DFT results

When ordered HgSe$_{0.75}$S$_{0.25}$ (Amm2) is calculated with r²SCAN, the volume is 30 Å³ per atom.
When Ca$_3$AlGaAs$_4$ (C2) is calculated with PET-OMat-S (machine-learned potential), the volume is 25 Å³ per atom.
We ran r²SCAN on MgZn$_2$S$_2$Te (Imm2) (-1.6% uniaxial strain along [100]) and found that its volume is 23 Å³ per atom.
When Mg$_2$Hg$_5$S$_7$ (R3m) is calculated with MACE-MPA-0 (machine-learned potential), the volume is 26 Å³ per atom.
Experimentally, NbAs2 (C2/m) has a volume of 18.01 Å³/atom (295 K, diffraction). We ran rev-vdW-DF2 on NbAs$_2$ (niobium diarsenide) (C2/m) and found that its volume is 19 Å³ per atom.
We ran HISS on monoclinic wolframite scandium niobate (-2% uniaxial strain along [001]) and found that its volume is 11 Å³ per atom.
We ran vdW-DF2 on ReAg$_8$ (I4/mmm) and found that its volume is 20 Å³ per atom.
We ran LDA on Zn5S2Se2Te (Imm2) and found that its volume is 22 Å³ per atom.
We ran HSE on Au$_3$Ga$_2$ (P$\bar{3}$m1) and found that its volume is 19 Å³ per atom.
When B2 PdAl is calculated with HSE, the volume is 14 Å³ per atom.
When ordered Sn$_{0.5}$Ge$_{0.5}$ (P6$_3$mc) (-1% uniaxial strain along [0001]) is calculated with SCAN, the volume is 29 Å³ per atom.
Experiment gives FeTe (P63/mmc) a volume of 17.67 Å³/atom (diffraction). We ran GGA-PBEsol on FeTe (iron telluride) (P6$_3$/mmc) and found that its volume is 17 Å³ per atom.